A (10-11)-oriented surface of LaLuO3 (R-3) (t_film = 9.6 Å) was studied in HSE12s, where its calculated bandgap equals 3.96 eV. Measurements on LaLuO3 (Pnma) find an optical gap of 5.6 eV (at an unstated temperature, on a single crystal). Within PET-OMat-S (machine-learned potential), a (110)-oriented surface of MnFeGa (I4mm) (t_film = 3.7 Å) is found to have a surface energy per unit area of 1.61 J/m^2. Within hybrid DFT (HSE06), K4H3Cl (Cmmm) is found to have a lattice parameter a of 8.356 angstrom, a b of 11.81 angstrom and a lattice parameter c of 4.166 angstrom. Within r2SCAN+D3(BJ)+SOC, Si substituting for Ge in Ba4GeTeI2 (P2/m) (1 in 4) (remark: doubtful: it includes the strain energy of another functional's geometry) is found to have a substitution energy E_sub of 0.60 eV. A (010)-oriented surface of In4GaPAs4 (Cm) (t_film = 4.2 Å) was studied in r2SCAN+rVV10, where its ionization potential (IP) equals 5.39 eV. Rh on the Ga site (RhGa) in wurtzite GaN (substitution level 1/18) was studied in DFT (PBEsol), where its substitution energy E_sub equals 4.95 eV. A (100)-oriented surface of Cs2IrFCl5 (I4mm) (t_film = 14.2 Å) was studied in hybrid DFT (HSE06), where its net magnetization equals 0.11 Bohr magnetons per atom. A (11-20)-oriented surface of La2PTe (R3m) (t_film = 12.7 Å) was studied in DFT (PBEsol), where its mean density of states in a window of roughly ±0.2 eV centred on EF equals 0.565 states/eV per atom.